Compound, Space group, System, Theory, Remark, Result, lab value
Hf6N2O, P-31m, -, r²SCAN, -, V/N 15 Å3/atom, -
Ba1 Rh1 Si3, Fmm2, -, MACE-MPA-0 (machine-learned potential), -, V/N 20 Å3/atom, -
KSrHgAs, F-43m, -, GGA-PBEsol, -, calculated lowest direct bandgap 0.890 eV, -
MgTiIr2, Fm-3m, -, r²SCAN, -, polycrystalline shear modulus in the Voigt-Reuss-Hill approximation 124.9 GPa; Young's modulus E in the Hill approximation 314.2 GPa; C11 371.5 GPa; C12 139.2 GPa; C44 131.1 GPa, -
C2 Ge1 Si4 Sn5, Cm, ε_biax = -1% in the (001) plane, rMS-RPBEl, -, calculated E_gap 0.0 eV, -
In1 N4 Sc2 Y1, Pmmm, -, LDA, -, calculated E_gap 0.6 eV, -
CsAuZnTe2, Cmme, -, optB88-vdW, -, directional harmonic mean hole mass ⟨1/m_h*⟩⁻¹ 0.526 m0, -
Ga4 O7 Sr1, C2/c, uniaxially strained by +0.8% along [001], r²SCAN, -, E(ε) − E(0) 0.408 meV atom⁻¹; uniaxial tensile stress (negative in compression) 1.153 GPa, -
ScOI (scandium oxyiodide), C2/m, -, MACE-MPA-0+D3(BJ) (machine-learned potential), -, V/N 22 Å3/atom, -
Mg2Pb2SnS5, R3m, +1.2% uniaxial strain along [0001], r²SCAN, -, lattice parameter a 3.950 Å; c lattice constant 50.45 Å; density 5.422 g/cc; mean NN distance 2.775 Å; shortest center-to-vertex distance in the Sn coordination polyhedron 2.877 Å; largest Sn–ligand distance in the first coordination shell 2.916 Å, -
F6 Li1 Rb1 Zn1, P312, fixed RbLiHgF₆ cell, GGA-PBEsol, without LO-TO splitting, highest Γ-point phonon frequency 444 cm⁻¹, -
Cs4 Si1 Sn1 Zn2, Amm2, -, SCAN, -, formation energy referenced to the Cmcm phases of Cs₂ZnSi and Cs₂ZnSn -2.688 meV atom⁻¹, -
Ge6STe5, P-3m1, -, optB86b-vdW, doubtful: it includes the strain energy of another functional's geometry, formation energy from the elements -0.2 eV/atom, -
cubic boron arsenide, F4̄3m, "uniaxially strained by +1.6% along [110], zero transverse strain", mBEEF, -, calculated lowest direct bandgap 3.532 eV, "unstrained BAs (zinc blende, F-43m): smallest direct gap 4.12 eV (300 K, spectroscopic ellipsometry)"
Ba2EuCaMg2, I4/mmm, -, HSE06, not the ground state, calculated E_gap 0.0 eV, -
Ni2 Pd1 Ru1, P4/mmm, -, HSE06, "doubtful: a missing or small moment may come from starting with too little spin, or none", V/N 12 Å3/atom, -